ScNiP (space group F-43m) was studied in mBJ, where its hole mass (harmonic mean over directions) equals 0.305 m_e.
orthorhombic Ta₂O₅ (tantalum pentoxide) (space group Pmmn, no. 59) ((001) plane strained biaxially by +0.75%) was studied in PBEsol, where its lattice constant a equals 3.867 Å, its lattice constant b equals 13.09 Å, its lattice constant c equals 3.857 Å, its density equals 7.516 g/cm³, its mean distance to the nearest neighbour equals 1.942 Å and its shortest distance from Ta to its first shell of neighbours equals 1.912 Å. In experiments on unstrained Ta2O5 (rhombic), the density is 8.2 g/cm³.
trigonal CdZnSSe (space group P3m1, no. 156) was studied in PBE+D3(BJ), where its volume equals 24.3 Å³/atom.
Within Tersoff (force field), orthorhombic tridymite (silica) (space group C222₁, no. 20) (under uniaxial strain of -1% in the [001] direction) is found to have a volume of 15.6 Å³/atom. As measured, unstrained SiO2 (C2221) has a volume of 15.08 Å³/atom (diffraction).
orthorhombic HfZrAs₄ (space group Pmn2₁, no. 31) ((100) plane strained biaxially by +3%) was studied in revPBE, where its volume equals 20.6 Å³/atom.
Within PBEsol, SrHg2As2 (space group P-3m1) is found to have an energy of formation of -0.44 eV/atom.
trigonal BaCa₂Sb₂ (space group P3̄m1, no. 164) (cell parameters taken from BaCa₂Bi₂) was studied in PET-OMat-S (machine-learned potential), where its shear modulus (Hill average) equals 15.52 GPa, its Young's modulus (Hill average) equals 38.33 GPa, its elastic constant C11 equals 45.57 GPa, its elastic constant C12 equals 17.52 GPa, its elastic constant C13 equals 14.38 GPa and its elastic constant C33 equals 35.64 GPa.
Within PBEsol, monoclinic ZrTi₂PtSi₄ (space group Pm, no. 6) (under biaxial strain of -1.5% in the (001) plane, other dimensions fixed) is found to have a mean distance to the nearest neighbour of 2.450 Å, a shortest distance from Pt to its first shell of neighbours of 2.442 Å and a longest distance from Pt to its first shell of neighbours of 2.800 Å.
Within PBE, matlockite-type SrFCl (space group P4/nmm) is found to have a bulk modulus of 47 GPa. Experimentally, it has a bulk modulus of 61 GPa.
Within WC, tetragonal Sn₂SSe (space group P4/mmm, no. 123) (under uniaxial strain of -1.6% in the [100] direction) is found to have a calculated band gap of 0.00 eV.
Within PBEsol+D3(BJ), trigonal Na₂LiF₃ (space group P3̄m1, no. 164) is found to have a calculated smallest direct gap of 6.875 eV.
Within SCAN, Ag (space group Im-3m) is found to have a volume of 17.1 Å³/atom. Experimentally, Ag (Fm-3m) has a volume of 16.87 Å³/atom (diffraction).
Within PBE, ZrGeSi2O8 (space group C2) (remark: doubtful) is found to have a hole mass (harmonic mean over directions) of 3.247 m_e.
Within PBE, orthorhombic CoAuC₂ (space group Amm2, no. 38) is found to have a mean Fermi velocity of 3.683 10⁵ m/s, a spin polarisation near the Fermi level of -52.33 % and a largest spin moment on one atom of 1.576 μB.
tetragonal Al₄PAs₃ (space group P4̄m2, no. 115) was studied in r2SCAN, where its mean electron mass equals 0.31 m_e.
orthorhombic LaSc₃N₄ (space group Cmmm, no. 65) (Imma configuration, 42% heteroatomic pairs) was studied in r2SCAN (remark: doubtful: it includes the strain energy of another functional's geometry), where its energy relative to the Cmmm order equals 0.051 meV/atom.